Crystal, Symmetry, System, Method, Remark, Result, observed
Bi2SeS2, R-3m, -, r²SCAN+rVV10, -, bulk modulus B 35 GPa, -
ordered Cs0.75Rb1.25SHI, P4, -, r²SCAN+rVV10, -, E_form -1.24 eV atom⁻¹, -
ScCuAl4, I4/mmm, (116) surface, r2SCAN, -, WF 4.33 eV, -
bismuth iridate, P21, -, r2SCAN, -, total magnetic moment per atom 0.00 Bohr magnetons per atom, -
ScPt2Ge, Cmcm, -, PBEsol, -, ρ_calc 12.91 g/cm3; density of states at the Fermi level 0.30 per eV per atom, -
Ac4Si3, I-43d, (310) surface, r2SCAN, -, surface energy 0.94 J/m2, -
Ca2(BO3)Cl, P21/c, -, r2SCAN, -, calculated Eg 5.33 eV, -
Ti2O, Pbcn, spin-orbit: if heavy, "phonons alone in r²SCAN, at 300 K", -, "ρph(300 K) from r2SCAN with any SOC correction 41.60 micro-ohm cm; electron mean free path λ at 300 K (r2SCAN, with any SOC correction) 6.6 nm", -
MnV5O12, P1, -, "r²SCAN+U, with HSE06's ε∞", -, wavenumber of the highest vibrational mode at the Brillouin zone center with TO–LO splitting 881 cm^-1; maximum refractive index n over all polarization directions 2.86, -
Tl2TeCl6, Fm-3m, -, r²SCAN+rVV10, -, volume per atom 27.8 Å^3/atom, volume = 28.68 Å³/atom (diffraction)
nitrogen oxide trifluoride(021), Pnma, -, r²SCAN+rVV10, perhaps lowered by a distortion, surface energy 0.04 J/m2, -
Cs8ZnIn10, P4/nnc, -, r2SCAN, -, high-frequency dielectric constant ε∞ (r2SCAN) 9.93, -
PaRu3C, Pm-3m, -, r²SCAN+rVV10, -, bulk modulus B 273 GPa, -
lanthanum gadolinium oxide, Pna21, -, r2SCAN, -, ρ_calc 7.23 g/cm3; E_hull (compound itself excluded from the hull) 36 meV per atom; cohesive energy (E_coh) 6.96 eV atom⁻¹, -
NbSeBr3, P2/c, -, phonons at Γ and the response to a field (r²SCAN+rVV10), -, εs (AMSET input) 7.3; effective energy of the polar optical phonons 20 meV, -
A15 Nb3Os, Pm-3n, -, r2SCAN, -, ρ_calc 11.42 g/cm3; E_hull (compound itself excluded from the hull) -62 meV per atom; cohesive energy (E_coh) 7.12 eV atom⁻¹; density of states at the Fermi level 0.68 per eV per atom, density = 11.59 g/cm³